First-principles data

DFT-HSE06 gives Na3VSe4 (P-421c) a calculated E_g^dir of 1.47 eV and a calculated band-gap energy (incl. SOC) of 1.39 eV.
DFT-HSE06 gives Sr₄AcAsSe₄ (I4/m) a calculated E_g^dir of 1.52 eV and a calculated band-gap energy (incl. SOC) of 1.51 eV.
r2SCAN+U gives Mg4MnO5 (I4/m) a calculated E_g^dir of 3.46 eV.
DFT-HSE06 gives Sr₄As₂Se (I4̄2d) a calculated E_g^dir of 2.13 eV and a calculated band-gap energy (incl. SOC) of 2.04 eV.
DFT-HSE06 predicts that BiCu₂SbS₄ (P3m1) has a calculated E_g^dir of 0.89 eV.
DFT-HSE06 gives Sr₆Te₂O₁₃ (P1) a calculated E_g^dir of 4.34 eV and a calculated band-gap energy (incl. SOC) of 4.26 eV.
DFT-HSE06 predicts that ZrSn₂O₆ (P3̄1m) has a calculated E_g^dir of 5.02 eV.
DFT-HSE06 gives BeB₂O₄ (R3̄) a calculated E_g^dir of 9.61 eV.
DFT-r2SCAN predicts that lead dioxide (P3̄m1) has a calculated E_g^dir of 0.95 eV.
DFT-HSE06 predicts that La₂SiO₄Se (Pbcm) has a calculated E_g^dir of 3.90 eV and a calculated band-gap energy (incl. SOC) of 3.79 eV.
optB86b-vdW predicts that orthorhombic BiSbSe3 (Pnma) has a calculated E_g^dir of 0.82 eV.
DFT-HSE06 gives Ca₅V₄O₁₅ (P321) a calculated E_g^dir of 3.01 eV.
DFT-r2SCAN gives CsGaTe₂ (C2/c) a calculated E_g^dir of 1.78 eV and a calculated band-gap energy (incl. SOC) of 1.65 eV.
DFT-HSE06 gives LaBiW₂O₉ (C2/c) a calculated E_g^dir of 5.23 eV and a calculated band-gap energy (incl. SOC) of 4.82 eV.
DFT-r2SCAN predicts that Al₄SiC₄ (Pmmn) has a calculated E_g^dir of 1.51 eV. In the lab, Al4SiC4 (hexagonal wurtzite-type Al4SiC4, P63mc) shows a smallest direct gap of 3.2 eV (phase modulated spectroscopic ellipsometry).
DFT-HSE06 gives tin diselenide (Fdd2) a calculated E_g^dir of 2.40 eV. Experimentally, SnSe2 (CdI2 type, P-3m1) has a smallest direct gap of 1.97 eV (single crystal, 77 K, allowed direct transitions, optical absorption edge).
HSE06+D3 predicts that CsRbLiGaAs₂ (Pbcm) has a calculated E_g^dir of 1.75 eV, a calculated band-gap energy (incl. SOC) of 1.68 eV, a ρ of 4.76 g/cm³ and a formation energy ΔE_cp relative to the most competing phases of 4 meV per atom.
DFT-HSE06 gives AlB₂P₃ (Cc) a calculated E_g^dir of 2.04 eV.
DFT-HSE06 gives K₂PdS (Cmcm) a calculated E_g^dir of 1.33 eV, a calculated band-gap energy (incl. SOC) of 1.32 eV, a ρ of 3.54 g/cm³ and a formation energy ΔE_cp relative to the most competing phases of -12 meV per atom.
DFT-HSE06 gives Bi₂MgCdZnI₁₂ (P312) a calculated E_g^dir of 3.25 eV.
r2SCAN+rVV10 predicts that CdZn2BeTe4 (Pmn21) has a calculated E_g^dir of 2.09 eV.
DFT-HSE06 gives V₂Mo₂O₁₁ (P1) a calculated E_g^dir of 2.67 eV and a calculated band-gap energy (incl. SOC) of 2.67 eV.
DFT-HSE06 predicts that In₂AlAs₃ (I4̄m2) has a calculated E_g^dir of 1.13 eV.
DFT-HSE06 gives CaSiP₂ (P4₁2₁2) a calculated E_g^dir of 1.72 eV.